Pt3Ge2 (Pnma) / DFT-LDA / heat of formation -0.5 eV/atom
alpha-quartz GeO2 (P3121) / r2SCAN+rVV10 / mean atomic volume 13 Å^3/atom; vs expt.: volume 13.54 Å³/atom (298 K, diffraction)
MgCd4Te5 (I-4m2) / r2SCAN+rVV10 / heat of formation -0.6 eV/atom
CrTlGeSeS3 (P-1) / HSE06 hybrid DFT / calculated E_g 1.7 eV
BeSi4O9 (C2) / a search for surface states (r2SCAN) (remark: may differ on a face or cut of like energy) / calculated combined extension of occupied and unoccupied surface states into the gap 0.73 eV / calculated intrusion of filled surface bands into the bulk gap 0.33 eV / calculated extent of unoccupied surface states into the band gap 0.40 eV
NiCo9Fe5Si5(0 1 0) slab (Pmn2_1) / r2SCAN meta-GGA / r2SCAN-calculated energy of nondissociative adsorption of H2O -0.59 eV
Na4Sb2O5 (P1) / r2SCAN meta-GGA / D_calc 3.95 g/cm3 / signed distance to the hull of all other phases (positive above) 70 meV/atom / cohesive energy of the solid 3.77 eV/atom
LaIn3B4O12 (R-3), neutral vacant O site (Va_O) / HSE06 hybrid DFT / change in total supercell magnetisation on introducing a vacancy 0.00 μ_B
HfSc4N5 (Immm) / r2SCAN meta-GGA / heat of formation -2.2 eV/atom
pyrochlore Pt2Tm2O7 / r2SCAN+rVV10 / mean atomic volume 12 Å^3/atom
PoO(TeO3) (P212121) / HSE06 hybrid DFT / calculated E_g 3.2 eV
OsMo15W16 (Immm) / r2SCAN meta-GGA / rigidity modulus 142 GPa / Young's modulus of elasticity 367 GPa
CdHg3K8Te4 (P4mm), spin-unpolarized / r2SCAN+rVV10 / D_calc 4.62 g/cm3 / cohesive energy of the solid 2.17 eV/atom
Ti8ScO6 (P-3m1) / r2SCAN meta-GGA / B_0 193 GPa
Pt2Ni (Pnma), neutral vacant Ni site (Va_Ni), Ni-rich chemical potentials / r2SCAN meta-GGA / formation energy 1.1 eV
BiOF (Pnma) / r2SCAN+D4 / D_calc 9.40 g/cm3 / signed distance to the hull of all other phases (positive above) 12 meV/atom; vs expt.: BiOF (E0_1 type, P4/nmm): density 9.1 g/cm³